{"formula": "Al₃NPAs", "sg": "P3m1, no. 156", "xc": "PET-OMAD-S (machine-learned potential)", "remark": "without LO-TO splitting", "highest-frequency Γ mode without LO–TO splitting [cm-1]": 659}
{"formula": "NbSiC₂", "sg": "P4̄m2, no. 115", "xc": "RPBE", "remark": "without LO-TO splitting", "highest-frequency Γ mode without LO–TO splitting [cm-1]": 680}
{"formula": "ZrGeSiO₆", "sg": "P2, no. 3", "xc": "rigid-ion Morse (force field)", "remark": "without LO-TO splitting", "highest-frequency Γ mode without LO–TO splitting [cm-1]": 1073}
{"formula": "TiTaAl₂", "sg": "C2/m, no. 12", "xc": "DFT-LDA", "remark": "without LO-TO splitting", "highest-frequency Γ mode without LO–TO splitting [cm-1]": 338}
{"formula": "ordered Ga₀.₈Al₀.₂Sb", "sg": "R3m, no. 160", "xc": "PET-MAD-S 1.6 (machine-learned potential)", "remark": "without LO-TO splitting", "highest-frequency Γ mode without LO–TO splitting [cm-1]": 320}
{"formula": "ordered Ge₀.₁₂₅Si₀.₈₇₅", "sg": "P4̄m2, no. 115", "case": "-1% (001) biaxial strain", "xc": "revPBE", "remark": "without LO-TO splitting", "highest-frequency Γ mode without LO–TO splitting [cm-1]": 496}
{"formula": "hcp Cd", "case": "+1% (0001) biaxial strain", "xc": "MACE-MPA-0 (machine-learned potential)", "remark": "without LO-TO splitting", "highest-frequency Γ mode without LO–TO splitting [cm-1]": 90}
{"formula": "ordered Zr₀.₅Ti₀.₅O₂", "sg": "Cmmm, no. 65", "case": "uniaxial strain ε = +0.75% along [001]", "xc": "PET-MAD-S 1.6+D3(BJ) (machine-learned potential)", "remark": "without LO-TO splitting", "highest-frequency Γ mode without LO–TO splitting [cm-1]": 800, "lab value": "unstrained Zr0.5Ti0.5O2 (alloy, Pbcn): highest zone-centre phonon = 799 cm⁻¹ (Raman spectroscopy)"}
{"formula": "HfSiO4", "sg": "F-43m", "xc": "PBE+D3(BJ)", "remark": "without LO-TO splitting", "highest-frequency Γ mode without LO–TO splitting [cm-1]": 1055, "lab value": "HfSiO4 (I41/amd): highest zone-centre phonon = 1022 cm⁻¹ (powder, Raman spectroscopy)"}
{"formula": "rock-salt TiN", "xc": "DFT (PBE)", "remark": "without LO-TO splitting", "highest-frequency Γ mode without LO–TO splitting [cm-1]": 505}
{"formula": "PtCuGa", "sg": "F4̄3m, no. 216", "xc": "PET-OMat-S (machine-learned potential)", "remark": "without LO-TO splitting", "highest-frequency Γ mode without LO–TO splitting [cm-1]": 220}
{"formula": "BaPb₂Ti₃O₉", "sg": "Cmmm, no. 65", "xc": "SevenNet-0 (machine-learned potential)", "remark": "without LO-TO splitting", "highest-frequency Γ mode without LO–TO splitting [cm-1]": 716}
{"formula": "SnTiSe₄", "sg": "I4̄, no. 82", "xc": "MACE-MPA-0 (machine-learned potential)", "remark": "without LO-TO splitting", "highest-frequency Γ mode without LO–TO splitting [cm-1]": 258}
{"formula": "Ge7C", "sg": "P-43m", "xc": "MACE-MPA-0 (machine-learned potential)", "remark": "without LO-TO splitting", "highest-frequency Γ mode without LO–TO splitting [cm-1]": 410}
{"formula": "ordered K₀.₅Li₀.₅NbO₃", "sg": "R32, no. 155", "xc": "MACE-MPA-0 (machine-learned potential)", "remark": "without LO-TO splitting", "highest-frequency Γ mode without LO–TO splitting [cm-1]": 865}
{"formula": "ordered Al₁.₅Ga₀.₅O₃", "sg": "Cm, no. 8", "case": "-4.5% (010) biaxial strain", "xc": "DFT (PBEsol)", "remark": "without LO-TO splitting", "highest-frequency Γ mode without LO–TO splitting [cm-1]": 878}